DFT results

crystal, symmetry, theory, remark, electrical resistivity at 300 K [uOhm cm], experimental value
CHf2In MAX phase, No. 194, r2SCAN meta-GGA, -, 12, resistivity 19 μΩ cm (300 K)
orthorhombic terbium beryllium aluminum boride Tb2BeAl2B7, No. 38, r2SCAN meta-GGA, -, 12, -
rutile O2Rh, -, DFT (PBEsol), -, 10, "O2Rh (P42/mnm): resistivity 80 μΩ cm (film, 295 K)"
trigonal hafnium oxide Hf2O, No. 162, r2SCAN meta-GGA, -, 35, -
HfTi3Ir4GeSb3, P-4m2, r2SCAN meta-GGA, -, 207, -
tetragonal Lu3Sc4MgIr8 intermetallic, No. 123, r2SCAN meta-GGA, -, 3, -
tetragonal Mg6Pd3Sn intermetallic, No. 123, DFT (PBEsol), -, 10, -
cubic ZrRhSn intermetallic, No. 216, r2SCAN meta-GGA, -, 108, -
hexagonal lithium copper antimonide LiCuSb, No. 186, r2SCAN meta-GGA, -, 21, -
tetragonal scandium hafnium nitride ScHfN2, No. 123, DFT (PBEsol), -, 9, -
cubic CoNi3Be4 intermetallic, No. 229, r2SCAN meta-GGA, -, 4, -
rhombohedral HfIr3OsSb4Ti3, No. 160, r2SCAN meta-GGA, -, 72, -
ScHfOsIr, F-43m, r2SCAN meta-GGA, -, 11, -
Ni3GaTe2, P63/mmc, r2SCAN meta-GGA, -, 20, -
tetragonal ordered YSe0.2S0.8, No. 87, DFT (PBEsol), -, 25, -
tetragonal Tb2Au2In intermetallic, No. 127, r2SCAN meta-GGA, -, 54, -
hexagonal ErPdHg intermetallic, No. 189, r2SCAN meta-GGA, -, 47, -
rhombohedral calcium nitride Ca2N, No. 166, r2SCAN meta-GGA, -, 10, -
tetragonal thorium iron cobalt silicide ThFeCoSi2, No. 119, r2SCAN meta-GGA, -, 15, -
ZrTiSi, P-62m, r2SCAN meta-GGA, -, 36, -
rhombohedral BCMg2, No. 160, DFT (PBEsol), -, 8, -
Ag3Au3In, Cm, r2SCAN meta-GGA, -, 6, -
hexagonal AsHf3Se2, No. 189, r2SCAN meta-GGA, -, 36, -
trigonal cesium potassium bromide CsK8Br, No. 156, r2SCAN meta-GGA, relaxed again to a volume 8% larger than its try's, 7, -
orthorhombic DyNiSn intermetallic, No. 62, r2SCAN meta-GGA, -, 38, -
trigonal As2Sc3Te, No. 164, r2SCAN meta-GGA, -, 19, -
hexagonal holmium niobium boride HoNbB4, No. 191, DFT (PBEsol), -, 8, -
cubic LiErHg2 intermetallic, No. 225, r2SCAN meta-GGA, -, 23, -
tetragonal DyCuZnAl2 intermetallic, No. 107, r2SCAN meta-GGA, -, 10, -
tetragonal zirconium boride ZrB2, No. 141, r2SCAN meta-GGA, -, 6, "ZrB2 (hexagonal, P6/mmm): resistivity 9.2 μΩ cm"
monoclinic titanium vanadium carbide Ti5VC4, No. 12, r2SCAN meta-GGA, -, 78, -
trigonal potassium zirconium nitride KZr5N6, No. 164, r2SCAN meta-GGA, -, 68, -